First-principles data

Li5GeN3 [Cc]
functional: r2SCAN
net magnetic moment μ: 0.00 μB/atom

MnAuSn [F-43m]
functional: r2SCAN
volume per atom: 21.3 Å3/atom

CdHfO3 (cadmium hafnate) [R3c]
functional: r2SCAN
density: 8.82 g/cm³
formation energy with respect to competing phases: 19 meV atom⁻¹
cohesive energy: 5.96 eV atom⁻¹

MnFeCo2 [F-43m]
functional: r2SCAN
volume per atom: 11.6 Å3/atom

KAuBr4 [P21/c]
functional: HSE06
calculated lowest direct bandgap: 2.44 eV

LuNiP [F-43m]
functional: HSE06
calculated band gap: 0.86 eV

Si3P2H6 [I213]
functional: r2SCAN
density: 1.04 g/cm³
formation energy with respect to competing phases: 5 meV atom⁻¹
cohesive energy: 3.23 eV atom⁻¹

Ca2CrSbO6 [P21/c]
functional: r²SCAN+U+rVV10
formation energy from the elements: -2.65 eV atom⁻¹

CoO(OH) (cobalt(III) oxyhydroxide) [Pmn21]
functional: r2SCAN
calculated derivative of the energy gap with respect to ln V: -2.36 eV
hydrostatic pressure coefficient of E_g: 10.3 meV per GPa
calculated volume deformation potential of the minimum direct band gap: -2.27 eV

MoAlSi [P3112]
functional: r2SCAN
volume per atom: 14.2 Å3/atom

Cs2PbF6 [Fm-3m]
functional: r2SCAN
net magnetic moment μ: 0.00 μB/atom

CoMn2O4 (cobalt manganite) [I41/amd]
functional: r²SCAN+U+rVV10
volume per atom: 10.8 Å3/atom

Li2HfF6 (lithium hexafluorohafnate) [P-31m]
functional: r2SCAN
volume per atom: 10.9 Å3/atom
experiment: volume = 11.06 Å³/atom (293 K, diffraction)

HfCuGe [I4/mmm]
functional: r2SCAN
bulk modulus B_0: 148 GPa

CrVO4 (chromium orthovanadate) [I41md]
functional: PBE+U
volume per atom: 10.1 Å3/atom
experiment: CrVO4 (Cmcm): volume = 11.38 Å³/atom (diffraction)

Zr6MnBi2 [P-62m]
functional: r2SCAN
max. atomic moment: 3.02 μB
saturation magnetization: 0.00 T
spin polarization ratio at the Fermi energy (absolute value): 0.0 %
magnetic energy difference ΔE = E_other − E_FM (lowest-energy other order): -15 meV per magnetic atom